Crystal	Space group	System	experimental value	Functional	Remark	Highest phonon wavenumber at q = 0 (without LO–TO splitting) [cm^-1]
GdInGa2O6	Cm	-	-	MACE-MPA-0 (machine-learned potential)	without LO-TO splitting	639
AuPt	P4/mmm	-1% biaxial strain in the (110) plane	-	PBE	without LO-TO splitting	165
otavite (cadmium carbonate)	-	-	highest zone-centre phonon 1393 cm⁻¹ (powder, Raman at ambient conditions)	RPBE	without LO-TO splitting	1346
rutile tin dioxide	P4$_2$/mnm	at 4 GPa	SnO2 (P42/mnm) at ambient pressure: highest zone-centre phonon 781 cm⁻¹ (Raman)	rigid-ion Morse (force field)	without LO-TO splitting	881
PdCoFe	P3m1	-	-	EAM (force field)	without LO-TO splitting	260
CoNi2B3	C2/m	-	-	MACE-MPA-0 (machine-learned potential)	without LO-TO splitting	726
magnesium phosphide (Mg$_3$P$_2$)	Pn$\bar{3}$m	-1.5% biaxial strain in the (111) plane	-	PBE	without LO-TO splitting	389
AlGa$_2$ScO$_6$	Cm	-	-	MACE-MPA-0 (machine-learned potential)	without LO-TO splitting	730
cubic aluminum fluoride	-	-1.5% uniaxial strain along [001]	-	PBEsol	without LO-TO splitting	730
2H-gallium arsenide	-	on the lattice of AlAs	GaAs (P63mc): highest zone-centre phonon 267 cm⁻¹ (nanostructure, Raman scattering at room temperature)	PET-MAD-S 1.6 (machine-learned potential)	without LO-TO splitting	258
AlGaInAs$_3$	P3m1	+0.75% uniaxial strain along [11-20]	-	SevenNet-0 (machine-learned potential)	without LO-TO splitting	289
Co$_3$IrGeSi$_3$	R3	-	-	r2SCAN	without LO-TO splitting	410
Ag$_3$Nb	Pm$\bar{3}$m	-	-	MACE-MPA-0 (machine-learned potential)	without LO-TO splitting	146
hcp cobalt	-	-	-	revPBE	without LO-TO splitting	241
Ge$_3$Se$_2$Te	Immm	-	-	PET-OMAD-S (machine-learned potential)	without LO-TO splitting	149
niobium arsenide (NbAs)	P6$_3$/mmc	-	NbAs (body-centred tetragonal, non-centrosymmetric (C4v), I41md): highest zone-centre phonon 275 cm⁻¹ (single crystal, 300 K, Raman spectroscopy)	PBE	without LO-TO splitting	248